r²SCAN run on BaPd₂As₂ (space group P4/mmm) finished: formation energy per atom = -0.85 eV per atom
r2SCAN+D4 run on BiBr3 (space group Cmc21) finished: formation energy per atom = -0.81 eV per atom [experiment: BiBr3 (P21/c): formation enthalpy -276 kJ/mol (298 K)]
GGA-PBE run on La₄N₂S₃ (space group C2/m) finished: average volume per atom = 25.4 Å3/atom
rev-vdW-DF2 run on Li₂Ba₂LaN₃ (space group P3m1) finished: density ρ = 4.86 g/cc, energy relative to competing phases = 40 meV atom⁻¹, DOS at E_F = 0.35 per eV per atom
HSE run on Sr₂Cu₃O₄Cl₂ (space group I4/mmm) finished: HSE06 band gap = 2.46 eV
r2SCAN+rVV10 run on YSb (space group P6₃/mmc) finished: net magnetization = 0.00 μB per atom
r2SCAN+rVV10 run on Rb₂MoO₄ (space group Pnma) finished: formation energy per atom = -2.29 eV per atom [experiment: Rb2MoO4 (C2/m): formation enthalpy -1493.7 kJ/mol]
r²SCAN run on CePtSi2 (space group Cmcm) finished: density ρ = 8.53 g/cc, energy relative to competing phases = -20 meV atom⁻¹, cohesive energy = 5.82 eV per atom, DOS at E_F = 0.65 per eV per atom
r²SCAN run on Ba₄Co₂Ti₂O₁₁ (space group I4/mmm) finished: net magnetization = 0.00 μB per atom
PBE0 run on BaZr₂F₁₀ (space group P2₁/c) finished: calculated band gap = 9.82 eV
HSE run on KLiO (space group C2/c) finished: net magnetization = 0.00 μB per atom
r2SCANh run on LuF₃ (space group Cmcm) finished: average volume per atom = 11.3 Å3/atom
r²SCAN run on Li₃PtPb (space group P-6) finished: formation energy per atom = -0.27 eV per atom
r2SCAN+U run on Cs₂MnP₂O₇ (space group Pmmn) finished: calculated minimum direct energy gap = 3.01 eV
r²SCAN run on CuZn2AlTe4 (space group I-42m) finished: density ρ = 5.43 g/cc, cohesive energy = 2.94 eV per atom
r²SCAN run on BaCu2S2 (space group C2/m) finished: average volume per atom = 26.3 Å3/atom [experiment: BaCu2S2 (Pnma): volume 19.67 Å³/atom (diffraction)]
r2SCAN+U run on Co₂TcO₄ (space group Imm2) finished: density ρ = 6.05 g/cc
GGA-PBE run on Cr₂B (space group Fddd) finished: formation energy per atom = -0.38 eV per atom
GGA-PBE run on Cs₄Pd₂Sn₉ (space group I4mm) finished: calculated minimum direct energy gap = 1.00 eV
r²SCAN run on BaPb(CO₃)₂ (space group Pmn2₁) finished: average volume per atom = 14.4 Å3/atom
r2SCAN+U run on Tl₂AgVCl₆ (space group C2/m) finished: average volume per atom = 28.0 Å3/atom
GGA-PBE run on YCoIrB2 (space group F222) finished: shear modulus = 44 GPa, E-modulus = 123 GPa
r²SCAN run on LiMgFeH₇ (space group Pmn2₁) finished: average volume per atom = 6.9 Å3/atom
HSE run on Rb₂TlLuF₆ (space group P2₁) finished: formation energy per atom = -3.17 eV per atom
r2SCAN+U run on FeO (space group I-4m2) finished: largest local moment = 3.31 μB, saturation magnetization = 0.00 T, energy by which FM order is favored over the best competing order = -126.6 meV per magnetic atom [experiment: FeO (Fm-3m): ordered moment 4.03 μB (for Fe, for the composition Fe₀.₉₉O, at 8 K, by neutron diffraction, on a powder)]
r²SCAN run on Ca2Ni3Ru3B4 (space group Cmmm) finished: formation energy per atom = -0.35 eV per atom
r²SCAN run on In₂O₂(CN₂) (space group P2/m) finished: average volume per atom = 14.5 Å3/atom
GGA-PBE run on K₃LuCl₆ (space group R-3c) finished: calculated minimum direct energy gap = 5.40 eV
r²SCAN run on Na₃NiH₅ (space group Cmcm) finished: density ρ = 2.12 g/cc, energy relative to competing phases = 34 meV atom⁻¹, cohesive energy = 2.39 eV per atom
r2SCAN+rVV10 run on LiOH·2H₂O (space group Cm) finished: net magnetization = 0.00 μB per atom
r²SCAN run on KNbSn₃ (space group Pm-3m) finished: calculated band gap = 0.00 eV
an optimally tuned hybrid (PBE-based) run on TlNbO4 (space group P2/c) finished: tuned fraction of short-range exact exchange = 19.7 %, ⟨r²⟩ − ⟨r⟩² of the Wannier function used for tuning = 1.10 Å²